Calculated properties

orthorhombic Ca$_{3}$Ga$_{8}$ in Immm, (001)-plane biaxial strain: +2% by r2SCAN meta-GGA => volume 21.9 Å³ per atom
hexagonal CaCdGeP$_{2}$ in P6$_{3}$mc, ε_[11$\bar{2}$0] = +2%, uniaxial by DFT (PBEsol) => volume 22.7 Å³ per atom
orthorhombic Pb$_{3}$SnZr$_{2}$O$_{9}$ in Cmmm, under 12 GPa by DFT (PBEsol) => volume 13.1 Å³ per atom
tetragonal TiRuNiAl in P4mm by DFT (PBE) => volume 13.6 Å³ per atom
Co4HfZrSi4 in C2/m, +1% biaxial strain in the (010) plane by DFT (PBEsol) => volume 13.2 Å³ per atom
trigonal ScSe in P$\bar{3}$m1 by PBE+D3(BJ) => volume 21.7 Å³ per atom; vs expt.: ScSe (Fm-3m): volume = 20.09 Å³/atom (diffraction)
orthorhombic In$_{2}$AlAs$_{2}$Sb in Imm2 by DFT (PBE) => volume 29.8 Å³ per atom
AgAl3 in I4/mmm by PET-OMat-S (machine-learned potential) => volume 17.0 Å³ per atom
Hf3GeO8 in Pmmm by SevenNet-0 (machine-learned potential) => volume 12.0 Å³ per atom
tetragonal La$_{2}$FeAlO$_{6}$ in I4/m, (110)-plane biaxial strain: -1.5% by MACE-MPA-0 (machine-learned potential) => volume 11.6 Å³ per atom
Bi3Te2Se in P3m1, +1% biaxial strain in the (0001) plane by PBE+D3(BJ) => volume 32.3 Å³ per atom
hexagonal TaReS$_{4}$ in P$\bar{6}$m2, under 1 GPa by rVV10 => volume 18.8 Å³ per atom
SiO2 in Cc, at 6 GPa by MACE-MPA-0 (machine-learned potential) => volume 13.0 Å³ per atom; vs expt.: SiO2 (Cc) at ambient pressure: volume = 14.74 Å³/atom (diffraction)
monoclinic ordered Ga$_{0.5}$Al$_{0.5}$Sb in Cm by PET-MAD-S 1.6 (machine-learned potential) => volume 29.2 Å³ per atom
hexagonal BeEu$_{3}$Pd$_{8}$ in P6$_{3}$/mmc by PBE+U => volume 19.1 Å³ per atom
Nb in Im-3m, at 8 GPa by DFT (PBE) => volume 17.4 Å³ per atom; vs expt.: Nb (Im-3m) at ambient pressure: volume = 18.07 Å³/atom (diffraction)
chalcopyrite In$_{0.5}$Ga$_{0.5}$P in I$\bar{4}$2d, (001)-plane biaxial strain: -3% by DFT (PBEsol) => volume 21.9 Å³ per atom
trigonal ScGa$_{3}$Al$_{2}$As$_{6}$ in P3m1 by PET-MAD-S 1.6+D3(BJ) (machine-learned potential) => volume 23.4 Å³ per atom
cubic NaWO$_{3}$ by DFT (PBE) => volume 11.8 Å³ per atom; vs expt.: volume = 11.41 Å³/atom (diffraction)
RuCo3Si8 in Cmmm, -0.75% biaxial strain in the (001) plane by DFT (PBEsol) => volume 13.0 Å³ per atom
CsSrFe4As4 in C2/m by SevenNet-l3i5 (machine-learned potential) => volume 20.0 Å³ per atom
rhombohedral Li$_{8}$PbO$_{6}$ in R$\bar{3}$ by PET-OMat-S+D3(BJ) (machine-learned potential) => volume 9.0 Å³ per atom; vs expt.: volume = 9.24 Å³/atom (diffraction)
CuInGeSe4 in I-4, -2% biaxial strain in the (001) plane by SevenNet-0+D3(BJ) (machine-learned potential) => volume 24.4 Å³ per atom
AlMo in P3m1 by DFT (PBEsol) => volume 15.4 Å³ per atom
rock-salt CsF by SCAN => volume 26.9 Å³ per atom; vs expt.: volume = 27.11 Å³/atom (diffraction)
cubic Cs$_{2}$LiMnC$_{6}$N$_{6}$ in Fm$\bar{3}$m, ε_[110] = -3%, uniaxial by SevenNet-0 (machine-learned potential) => volume 19.4 Å³ per atom; vs expt.: unstrained Cs2LiMnC6N6 (Fm-3m): volume = 18.96 Å³/atom (diffraction)
monoclinic B$_{3}$N$_{2}$P in Cm by rev-vdW-DF2 => volume 9.7 Å³ per atom
trigonal MgHg$_{2}$SeTe$_{2}$ in P3m1 by DFT-LDA => volume 31.5 Å³ per atom
PbBi in C2/m, -0.8% biaxial strain in the (001) plane by PET-OMAD-S (machine-learned potential) (remark: doubtful: it relaxed to a cell whose proportions differ from the given one's by over 8%) => volume 32.7 Å³ per atom
MnSe in I-4m2 by PBE+U => volume 27.0 Å³ per atom; vs expt.: MnSe (P63mc): volume = 24.70 Å³/atom (diffraction)
orthorhombic Ba$_{2}$Ge in Pnma, ε_[100] = +2%, uniaxial by DFT (PBE) => volume 40.2 Å³ per atom; vs expt.: unstrained Ba2Ge (Pnma): volume = 38.42 Å³/atom (diffraction)
Zr2NiZnGe2 in Immm, -0.8% biaxial strain in the (010) plane by DFT (PBE) => volume 16.6 Å³ per atom